How well do first-principles methods describe C4H5N3O2 (P21/c)?

### Volume
| source | value | notes |
|---|---|---|
| experiment | 10.30 Å³/atom | 294 K, diffraction |
| experiment | 10.38 Å³/atom | 293 K, diffraction |
| experiment | 10.50 Å³/atom | 290 K, diffraction |
| r2SCAN+rVV10 | 9.48 Å³/atom | calculated |